Cu$_{2}$GeSeS$_{2}$ (space group Cc) by DFT-r2SCAN => cell volume per atom 19.3 Å³ per atom
NiAg$_{8}$ intermetallic (space group I4/mmm) by DFT-r2SCAN => cell volume per atom 16.5 Å³ per atom
SnMo2S8 (space group P-3m1) by r²SCAN+D3(BJ) => cell volume per atom 25.6 Å³ per atom
Ni$_{3}$AgIn$_{4}$ intermetallic (space group Im$\bar{3}$m) by DFT-r2SCAN => cell volume per atom 16.3 Å³ per atom
Mo$_{2}$Cu$_{3}$Ni$_{3}$ intermetallic (space group P$\bar{6}$m2) by MACE-MPA-0 (machine-learned potential) => cell volume per atom 12.6 Å³ per atom
Ca2MgAg4Al3 (space group P-4m2) by DFT-r2SCAN => cell volume per atom 21.3 Å³ per atom
Hg3Cu7 (space group C2/m) by DFT-r2SCAN => cell volume per atom 14.4 Å³ per atom
Sr4Au3Sb (space group I4/mmm) by HSE12s => cell volume per atom 29.8 Å³ per atom
Ba$_{2}$HfGeO$_{6}$ (space group P4/mmm) by DFT-PBEsol => cell volume per atom 13.3 Å³ per atom
Li$_{2}$CdSTe (space group P3m1), +1.5% biaxial strain in the (0001) plane by DFT-HSE06 => cell volume per atom 22.8 Å³ per atom
Cu3Au-type PtNi$_{3}$, +2% biaxial strain in the (111) plane by TM => cell volume per atom 12.0 Å³ per atom
Ge$_{4}$SO$_{7}$ (space group R3) by MACE-MPA-0 (machine-learned potential) => cell volume per atom 10.3 Å³ per atom
HfTiPt$_{3}$Ni$_{3}$ intermetallic (space group Fmmm), at 1.5 GPa by DFT-PBEsol => cell volume per atom 13.6 Å³ per atom
C$_{10}$H$_{9}$N$_{3}$ (space group P$\bar{1}$), at 1 GPa by HSE06+D3 => cell volume per atom 9.3 Å³ per atom; vs experimental value: C10H9N3 (P-1) at ambient pressure: volume 10.40 Å³/atom (200 K, diffraction)
Ba2CaAs2 (space group Cmc21) by DFT-r2SCAN => cell volume per atom 36.1 Å³ per atom
Y$_{3}$Ru$_{2}$In intermetallic (space group P4/mmm), +2% uniaxial strain along [100] by PET-MAD-S 1.6 (machine-learned potential) => cell volume per atom 21.9 Å³ per atom
TiTaRe$_{3}$ intermetallic (space group Fmm2), at 20 GPa by DFT-r2SCAN => cell volume per atom 14.6 Å³ per atom
strontium tin selenide SrSn$_{2}$Se$_{3}$ (space group Immm) by OFR2 => cell volume per atom 27.8 Å³ per atom
carbon dioxide-III, at 4 GPa by r²SCAN+D3(BJ) => cell volume per atom 11.4 Å³ per atom; vs experimental value: CO2 (Pa-3) at ambient pressure: volume 14.82 Å³/atom (150 K, diffraction)
cesium tetrafluoroantimonate(III) (space group C2) by DFT-PBEsol => cell volume per atom 21.6 Å³ per atom; vs experimental value: CsSbF4 (Pbam): volume 20.03 Å³/atom (diffraction)
TlRbLi$_{2}$TeSe (space group Pm), +1.5% biaxial strain in the (001) plane by PET-OMat-S (machine-learned potential) => cell volume per atom 29.8 Å³ per atom
Cr$_{4}$Mg$_{2}$CAs (space group P$\bar{3}$m1) by PET-OMat-S (machine-learned potential) => cell volume per atom 13.7 Å³ per atom
strontium palladium iron arsenide SrPdFeAs$_{2}$ (space group F222) by DFT-PBEsol => cell volume per atom 19.2 Å³ per atom
ordered Hg$_{0.25}$Zn$_{0.75}$S (space group R3m) by DFT-r2SCAN => cell volume per atom 21.0 Å³ per atom
B$_{7}$N$_{5}$P$_{2}$ (space group R3m), -0.75% biaxial strain in the (11-20) plane by SevenNet-0 (machine-learned potential) => cell volume per atom 7.4 Å³ per atom
tetragonal zircon BVO (space group I4$_{1}$/amd) by MS0 => cell volume per atom 14.5 Å³ per atom; vs experimental value: volume 14.63 Å³/atom (diffraction)
lutetium indium chloride LuInCl$_{6}$ (space group C2/m) by PET-MAD-S 1.6+D3(BJ) (machine-learned potential) => cell volume per atom 27.5 Å³ per atom
B2 lanthanum antimonide by LAK => cell volume per atom 32.7 Å³ per atom; vs experimental value: LaSb (Fm-3m): volume 34.17 Å³/atom (diffraction)
CrAl2 (space group Pnma), spins alternating (010) planes by DFT-r2SCAN => cell volume per atom 14.8 Å³ per atom
CaRhO$_{6}$Br (space group P312), +1.2% biaxial strain in the (0001) plane by DFT-HSE06 => cell volume per atom 12.3 Å³ per atom
barium copper oxide BaCu$_{2}$O$_{2}$ (space group I4$_{1}$/amd) by rigid-ion Morse (force field) (remark: doubtful: it relaxed to a cell whose proportions differ from the given one's by over 8%) => cell volume per atom 16.1 Å³ per atom; vs experimental value: volume 16.48 Å³/atom (diffraction)
Mg$_{6}$GeO$_{8}$ (space group Fm$\bar{3}$m), -1.6% biaxial strain in the (001) plane by DFT-PBEsol => cell volume per atom 9.7 Å³ per atom